Calculated properties

Crystal; Symmetry; System; Method; Remark; Result; measured
Pb3CdSSe3; Imm2; -; LDA; doubtful: it includes the strain energy of another functional's geometry; formation energy -0.47 eV/atom; -
HfVTa4Nb4; P-1; -; optPBE-vdW; -; volume 18.2 Å³/atom; -
CdSbO2F; P21/m; -; SevenNet-l3i5+D3(BJ) (machine-learned potential); -; volume 15.6 Å³/atom; -
SrMnAs; P4/nmm; -; rVV10; not the ground state; volume 24.0 Å³/atom; -
NbTlO4; P2/c; -; PBEsol; -; volume 12.8 Å³/atom; -
AlMgTlCl6; P312; -; vdW-DF2; -; "shear modulus (Hill average) 9.80 GPa; Young's modulus (Hill average) 25.78 GPa; elastic constant C11 49.09 GPa; elastic constant C12 22.00 GPa; elastic constant C13 16.43 GPa"; -
Nb2S5; Fdd2; -; sX-LDA; -; calculated smallest direct gap 1.159 eV; -
MoHf2; P-3m1; -; BEEF-vdW; -; "density of states within about 0.2 eV of the Fermi level 1.229 states/eV per atom; shear modulus (Hill average) 40.31 GPa; Young's modulus (Hill average) 110.3 GPa; elastic constant C11 199.9 GPa; elastic constant C12 136.9 GPa; elastic constant C13 91.84 GPa"; -
GaZnRhIr; F-43m; -; MN12-L; -; "density of states within about 0.2 eV of the Fermi level 0.232 states/eV per atom; mean Fermi velocity 9.693 10⁵ m/s"; -
RhNi2Sn; P4/mmm; -; PBEsol; -; volume 13.3 Å³/atom; -
rhombohedral Al4C3; -; +1% uniaxial strain parallel to [11-20]; r2SCAN+D4; -; calculated smallest direct gap 2.361 eV; -
ordered Sn0.25Si0.75; P-4m2; -1.5% uniaxial strain parallel to [100]; GFN1-xTB (tight binding); -; "energy relative to the unstrained cell 1.423 meV/atom; uniaxial stress, positive in tension -1.349 GPa"; -
ThSi2-type YSi2; I41/amd; +0.5% biaxial strain in the (001) plane; PET-OMat-S (machine-learned potential); -; volume 19.3 Å³/atom; unstrained YSi2 (P6/mmm): volume 17.71 Å³/atom (diffraction)
TiSiO4; Cmmm; -; PBEsol; -; electron effective mass 0.82 m_e; -
BaHgF4; P4/mmm; -; PBEsol; -; "lowest optical phonon at the zone centre (negative if imaginary) -46.29 cm⁻¹; mean electronic relative permittivity 3.012; onset of strong absorption (10 per μm) 3.799 eV; reflectance at 589 nm 8.481 %; refractive index at 589 nm 1.822; extinction coefficient at 589 nm 0.000"; -
BaPt3Ag2; P6/mmm; on the lattice of BaPt3Cu2; OFR2; -; density of states within about 0.2 eV of the Fermi level 0.510 states/eV per atom; -
La2MgSiO6; R-3; -; PET-OMat-S (machine-learned potential); -; bulk modulus 160 GPa; -
Ca2Bi2O7; C2/m; -; PBEsol; -; lowest optical phonon at the zone centre (negative if imaginary) -84.62 cm⁻¹; -
L12 AgPt3; Pm-3m; (001) biaxial strain, ε = +1.6%; r2SCAN; -; "density 18.26 g/cm³; mean distance to the nearest neighbour 2.797 Å; shortest distance from Ag to its first shell of neighbours 2.797 Å; longest distance from Ag to its first shell of neighbours 2.851 Å; strain normal to the (001) plane -2.304 %"; -
TeS2; C2; -; r2SCAN+D3(BJ); doubtful: it relaxed to a cell whose proportions differ from the given one's by over 8%; volume 27.2 Å³/atom; -
Al9TaTi2; Fmmm; -; EAM (force field); doubtful: it relaxed to a cell whose proportions differ from the given one's by over 8%; "shear modulus (Hill average) 15.98 GPa; Young's modulus (Hill average) 44.97 GPa; Poisson's ratio (Hill average) 0.407; longitudinal speed of sound in a polycrystal 4.891 km/s; transverse speed of sound in a polycrystal 1.935 km/s; elastic Debye temperature 254.6 K"; -
AgScS2; P3m1; -; PBEsol; -; electron effective mass 0.82 m_e; -
Hg2Cd5S6Se; Imm2; -2% uniaxial strain parallel to [100]; PBEsol; -; "energy relative to the unstrained cell 1.545 meV/atom; uniaxial stress, positive in tension -0.970 GPa"; -
AlGa2In2N5; Imm2; -; PBEsol; -; electron effective mass 0.11 m_e; -
Ag3CaB; P-6m2; using the CaPt3B cell parameters; r2SCAN+SOC; -; density of states within about 0.2 eV of the Fermi level 0.391 states/eV per atom; -
InCu2; Fd-3m; -; PBEsol+D3; -; density of states within about 0.2 eV of the Fermi level 0.237 states/eV per atom; -
KBaAs; F-43m; -; PET-OMat-S+D3(BJ) (machine-learned potential); -; formation energy -0.76 eV/atom; -
GaNiAs; F-43m; -; MACE-MPA-0 (machine-learned potential); -; bulk modulus 102 GPa; -
ordered Ga0.4In0.6N; R3m; -; rMS-RPBEl; -; volume 14.2 Å³/atom; -
Pd3Na2Se4; Fmmm; -; rMS-RPBEl; -; volume 24.2 Å³/atom; -
CaGa2Si2; P-3m1; -; HSE06; -; density of states within about 0.2 eV of the Fermi level 0.112 states/eV per atom; -
ordered MgS0.8Te0.2; R3m; -; MACE-MPA-0 (machine-learned potential); -; lowest optical phonon at the zone centre (negative if imaginary) 32.08 cm⁻¹; -